First-principles data

- rh-In$_2$O$_3$(0001) slab, 9.7 Å film: DFT (r2SCAN) calculated band gap 2.0 eV; vs experiment: bulk In2O3 (rhombohedral (corundum-type), from the matched diffraction card and hexagonal indexing, R-3c): optical gap 3.08 eV (powder, UV-visible absorption)
- Ga3AlP2As2 (Cm), (010) surface, 9.8 Å film: DFT (PBEsol) calculated band gap 0.8 eV
- SnGeSeTe (Pmc2$_1$, orthorhombic), sheet, 1 layer: DFT (LDA) calculated band gap 0.8 eV
- Hf4TiSnS12 (P-1): hybrid DFT (HSE06) calculated band gap 1.2 eV
- ZrOs(110) slab (Pm-3m, cubic), 7.0 Å film: DFT (PBE) calculated band gap 0.0 eV; vs experiment: bulk ZrOs (Pm-3m): band gap 0 eV (a metal, no gap)
- Na$_4$AgAu$_3$Te$_2$Se$_2$ (Fmm2, orthorhombic): hybrid DFT (HSE06) calculated band gap 0.3 eV
- InGaSe$_2$ (P6$_3$mc, hexagonal), sheet, 2 layers: optB88-vdW calculated band gap 1.1 eV
- rhombohedral MoS$_2$, sheet, 5 layers: DFT (LDA) calculated band gap 0.8 eV
- PbTa$_3$C$_2$Ge$_2$ (Cmm2, orthorhombic): DFT (PBE) calculated band gap 0.0 eV
- CaMgTe$_2$(11-20) slab (P3m1, trigonal), 11.8 Å film: hybrid DFT (HSE06) calculated band gap 3.2 eV
- In$_6$Te$_3$Se$_2$S (Cm, monoclinic): PBE+D3(BJ) calculated band gap 0.6 eV
- YAlO$_3$(11-20) slab (R-3c, rhombohedral), 5.3 Å film: DFT (PBE) calculated band gap 3.9 eV